Calculated properties

CdTe (cadmium telluride) [I4/mmm] by DFT-r2SCAN -> volume 28.2 Å³ per atom [expt.: CdTe (F-43m): volume = 34.01 Å³/atom (diffraction)]
Sb2O3 [Pccn] by B3LYP -> computed electronic band gap 3.42 eV [expt.: optical gap = 3.3 eV (orthorhombic)]
Mg$_3$CdZn$_2$S$_6$ (magnesium cadmium zinc sulfide) [P3m1] by DFT-PBEsol -> elastic-constant Debye temperature T$_D$ 305.0 K
AuAg2Bi2 [Cmce] by r²SCAN+D4 -> electronic density of states near the Fermi level (within about 0.2 eV) 0.419 states/eV per atom
In6Al2P7As [P3m1], on the lattice of Ga6Al2P7As by DFT-r2SCAN -> computed electronic band gap 1.38 eV
BiZrBaNaO$_6$ [F$\bar{4}$3m] by DFT (LDA) -> computed direct gap E$_g$,dir 1.648 eV
Sr$_3$HfF$_{10}$ (strontium hafnium fluoride) [Pmmm] by DFT-PBE -> volume 13.9 Å³ per atom
Ta$_3$VO$_{10}$ (tantalum vanadium oxide) [Cm] by DFT-PBEsol -> E$_{form}$ -2.60 eV/atom
TiTa$_4$VC$_4$ (titanium tantalum vanadium carbide) [C2/m], +2% isotropic strain within the (001) plane by DFT-PBEsol -> volume 12.3 Å³ per atom
PbBaZr$_2$O$_6$ (lead barium zirconium oxide) [P4/mmm], -1% strain applied along the [100] axis by DFT-HSE06 -> computed electronic band gap 4.56 eV
ordered Mg$_{0.25}$Cd$_{0.75}$Te [Amm2] by DFT-r2SCAN -> volume 34.9 Å³ per atom
zinc blende gallium(III) phosphide [F$\bar{4}$3m], +2.4% isotropic strain within the (001) plane by DFT-PBE -> ρ 3.905 g cm⁻³, average nearest-neighbor distance 2.406 Å, shortest P–neighbor distance in the first coordination shell 2.406 Å, distance from P to its farthest first-shell neighbor 2.406 Å, lattice strain perpendicular to the (001) planes -2.022 % [expt.: unstrained GaP (F-43m): density = 4.14 g/cm³]
HfTa$_3$O$_8$ (hafnium tantalum oxide) [C2/m] by WC -> computed electronic band gap 0.00 eV
TiMoS$_4$ (titanium molybdenum sulfide) [P$\bar{6}$m2] by r²SCAN+D3(BJ) -> volume 18.4 Å³ per atom
beta-lead difluoride, +3% isotropic strain within the (111) plane by DFT-PBEsol -> lattice parameter along the a axis 5.946 Å, ρ 7.766 g cm⁻³, average nearest-neighbor distance 2.513 Å, shortest F–neighbor distance in the first coordination shell 2.513 Å, distance from F to its farthest first-shell neighbor 2.596 Å, lattice strain perpendicular to the (111) planes -3.328 % [expt.: unstrained PbF2 (Fm-3m): a = 5.931 Å (diffraction); unstrained PbF2 (fluorite, Fm-3m): density = 7.763 g/cm³ (single crystal, 291 K)]
Cs2PdF4 [I4/mmm], on the lattice of Cs2CuF4 by DFT-PBEsol -> electronic density of states near the Fermi level (within about 0.2 eV) 0.259 states/eV per atom